rock-salt hafnium(IV) carbide, -1.5% equibiaxial strain in (110)
functional: r²SCAN
volume per atom: 12.2 Å³/atom

Pb₄GeSeTe₄ (R3m), -1.6% equibiaxial strain in (0001)
functional: PBEsol
strain energy Es: 3.555 meV per atom
mean in-plane normal stress in the tension-positive convention: -1.127 GPa

HfSiC₂ (P3m1)
functional: PBE
bulk modulus B: 168 GPa

Ta₂NbMoP₄ (P3m1), +3% equibiaxial strain in (0001)
functional: PBEsol
volume per atom: 15.8 Å³/atom

In₂FBr (P4/mmm)
functional: LDA
formation enthalpy: -1.09 eV atom⁻¹

TiHf2C2N (I4mm)
functional: MACE-MPA-0 (machine-learned potential)
bulk modulus B: 275 GPa

CdBi2Se4, sheet, on the lattice of PbBi2Se4
functional: PBE+SOC
computed energy gap: 0.47 eV

AgIO₃ (silver(I) iodate) (P6₃)
functional: HSE06@PBE
computed direct gap Eg,dir: 3.560 eV
experimental value: AgIO3 (Pca21): band gap 3.4 eV (approximate value)

ordered Sn₀.₁Si₀.₄Ge₀.₅ (I4̄), [001] axis strained uniaxially by +0.5%
functional: PBEsol
computed direct gap Eg,dir: 1.061 eV

NiCu (P6₃/mmc)
functional: PBE
mean Fermi speed: 3.411 10⁵ m/s

MgLaYO₄ (I4mm)
functional: B3LYP
computed energy gap: 4.63 eV

Sc₅In₂N₇ (C2/m)
functional: SevenNet-0 (machine-learned potential)
bulk modulus B: 182 GPa

GeSi₂O₆ (C222), cell parameters taken from SnSi₂O₆
functional: vdW-DF-cx
remark: doubtful
direction-averaged hole mass mh (harmonic mean): 3.422 m_0

ordered In₀.₂₅Ga₀.₇₅Se (P3m1)
functional: revPBE+D3(BJ)
volume per atom: 25.8 Å³/atom

Mn₂PtPd (Pmmm)
functional: PBEsol
magnetization M: 0.00 Bohr magnetons per atom

Ga₂InSbAs₂ (P3m1)
functional: PBE0
remark: doubtful: the run may have ended in a false, metastable or unconverged electronic or spin state
computed energy gap: 0.00 eV

LiNbO₃ (lithium metaniobate) (P4/mbm)
functional: SevenNet-l3i5 (machine-learned potential)
formation enthalpy: -2.37 eV atom⁻¹
experimental value: LiNbO3 (R3c): formation enthalpy -1338 kJ/mol

ordered GaAs₀.₈Sb₀.₂ (R3m), -1% equibiaxial strain in (101̄0)
functional: PBE
unit-cell edge length c: 50.15 Å
density: 5.190 g/cc
mean NN distance: 2.488 Å
shortest As–neighbor distance in the first coordination shell: 2.462 Å
longest As–X distance (X = first-shell neighbor): 2.517 Å
strain perpendicular to the (101̄0) plane: 0.617 %

Ca₃V₂O₇ (Cmc2₁)
functional: PBE+U
magnetization M: 0.00 Bohr magnetons per atom

Sn₂Si₄C₅Ge (Pm)
functional: PET-OMAD-S (machine-learned potential)
bulk modulus B: 146 GPa

Ru₂PtCuAl₂ (P4̄m2)
functional: MACE-MPA-0 (machine-learned potential)
formation enthalpy: 0.17 eV atom⁻¹

NaBaHfBiO6 (F-43m), -2.25% uniaxial strain along [110]
functional: LDA
computed energy gap: 1.25 eV

CaMg₂Bi₂ (P3̄m1), [11̄00] axis strained uniaxially by +1%
functional: PBEsol
volume per atom: 29.6 Å³/atom
experimental value: unstrained CaMg2Bi2 (P-3m1): volume 29.76 Å³/atom (diffraction)

CoAgAl₅ (Cm)
functional: r²SCAN
density of states N(E) averaged over approximately EF ± 0.2 eV: 0.409 states/eV per atom

MgAl2HfO6 (P4/mmm)
functional: r²SCAN+rVV10
remark: without LO-TO splitting
highest-frequency Γ mode without LO–TO splitting: 896 cm^-1

GaBNP (P3m1), under an applied pressure of 10 GPa
functional: MACE-MPA-0 (machine-learned potential)
minimum optical phonon frequency ω_min at the Γ point (imaginary modes negative): 123.8 cm^-1

NaAgTe (P4/nmm)
functional: PBE+SOC
volume per atom: 26.2 Å³/atom

Pb (elemental lead) (Fm3̄m)
functional: LAK
computed energy gap: 0.00 eV
experimental value: band gap 0 eV (a metal, no gap)

Hf₂ZrC₃ (P2₁/m)
functional: MACE-MPA-0 (machine-learned potential)
ΔE vs. P2/m order: -1.375 meV per atom

Sr2HfSnO6 (I4/m)
functional: PBEsol
remark: doubtful: it includes the strain energy of another functional's geometry
formation enthalpy: -2.87 eV atom⁻¹

Bi₃SbTe₆ (R3m)
functional: PBE+D3(BJ)
a-axis length: 4.358 Å
unit-cell edge length c: 60.32 Å
density: 7.601 g/cc
mean NN distance: 3.084 Å
shortest Bi–neighbor distance in the first coordination shell: 3.065 Å
longest Bi–X distance (X = first-shell neighbor): 3.239 Å

SrErMn₄O₇ (Cmc2₁)
functional: PBE+U
volume per atom: 14.9 Å³/atom